First-principles data

Task: estimate the optB86b-vdW+U result for MnGa2BiO8 (Cmmm).
Answer: density of states within about 0.4 eV of the Fermi level 0.312 states/eV per atom, spin polarisation near the Fermi level 64.30 % and largest spin moment on one atom 2.926 μB

Task: estimate the MACE-MPA-0 (machine-learned potential) result for Ni7AuAl4 (Pm).
Answer: shear modulus (Hill average) 59.37 GPa, Young's modulus (Hill average) 159.2 GPa, Poisson's ratio (Hill average) 0.340, longitudinal speed of sound in a polycrystal 5.493 km/s, transverse speed of sound in a polycrystal 2.703 km/s and elastic Debye temperature 392.6 K

Task: estimate the DFT-LDA result for BiRuF6 (R-3).
Answer: density of states within about 0.2 eV of the Fermi level 0.885 states/eV per atom, spin polarisation near the Fermi level -99.48 % and largest spin moment on one atom 0.790 μB

Q: What does HSE06+D3 give for chloranil (C6Cl4O2) ((001) plane strained biaxially by +1.5%, remaining dimensions unchanged)?
A: The calculated band gap is 2.61 eV.

Q: What does r²SCAN give for copper aluminum telluride (I-42d) (biaxially strained by +1.5% in the (001) plane)?
A: The hole mass (harmonic mean over directions) is 0.310 m_e, the energy relative to the unstrained cell is 2.617 meV/atom and the mean in-plane stress, positive in tension is 1.150 GPa.

Task: estimate the GGA-PBEsol result for TiNiSi-type MnCoSi (uniaxially strained by +1% along [010]).
Answer: volume 11.5 Å³/atom
In the lab, unstrained MnCoSi (Pnma) shows a volume of 12.27 Å³/atom (diffraction).

Task: estimate the GGA-PBEsol result for Pt7Co (I4/mmm) (remark: not the ground state).
Answer: bulk modulus 278 GPa

Task: estimate the rev-vdW-DF2 result for ZnBi2Se4 (R3m).
Answer: volume 29.6 Å³/atom

Task: estimate the GGA-PBEsol result for Lu2Co2O3Se2 (I4/mmm) (remark: not the ground state).
Answer: formation energy -1.80 eV/atom

Task: estimate the rVV10 result for CoFe7 (Fm-3m) (remark: doubtful).
Answer: formation energy 0.12 eV/atom

Q: What does MACE-MPA-0+D3(BJ) (machine-learned potential) give for Ir4As4TeS3 (R3)?
A: The volume is 17.2 Å³/atom.

Task: estimate the r2SCAN+D3(BJ) result for SnIn6Te10 (R-3m) (in the SnSb6Te10 lattice).
Answer: mean distance to the nearest neighbour 2.956 Å and mean distance from the In site to its 6 nearest neighbours 3.037 Å

Task: estimate the SevenNet-0 (machine-learned potential) result for α-zinc phosphide (P42/nmc) (under an applied pressure of 15 GPa).
Answer: volume 16.1 Å³/atom
When Zn3P2 (P42/nmc) at ambient pressure is measured, the volume is 18.59 Å³/atom (diffraction).

Q: What does r²SCAN give for germanium diselenide (I-42d) (biaxially strained by -1% in the (110) plane)?
A: The calculated smallest direct gap is 2.252 eV.
As measured, unstrained GeSe2 (P21/c) has a band gap of 2.5 eV (crystalline).

Task: estimate the GGA-PBEsol result for Sr2VNbO6 (C2/m) (non-spin-polarized).
Answer: lattice constant a 9.587 Å, lattice constant b 5.535 Å, lattice constant c 5.536 Å, density 5.748 g/cm³ and mean distance to the nearest neighbour 2.092 Å

Q: What does rev-vdW-DF2 give for PtN2O2 (R-3m)?
A: The extinction coefficient at 193 nm is 0.937.